{"compound": "Sn2Ge3", "space_group": "Cm", "system": "+0.75% biaxial strain in the (001) plane", "method": "DFT (PBEsol)", "volume [Å3/atom]": 28}
{"compound": "Ta2ScYO8", "space_group": "P2, No. 3", "system": "+2% uniaxial strain parallel to [010]", "method": "DFT (PBEsol)", "volume [Å3/atom]": 12}
{"compound": "Mn2P2O7 (manganous pyrophosphate)", "space_group": "C2/m, No. 12", "system": "starting from the C2 structure", "method": "DFT-LDA", "remark": "not the ground state", "volume [Å3/atom]": 11, "experiment": "volume = 11.45 Å³/atom (diffraction)"}
{"compound": "PbSi4Ge5", "space_group": "I-4m2", "method": "PET-OMAD-S (machine-learned potential)", "volume [Å3/atom]": 23}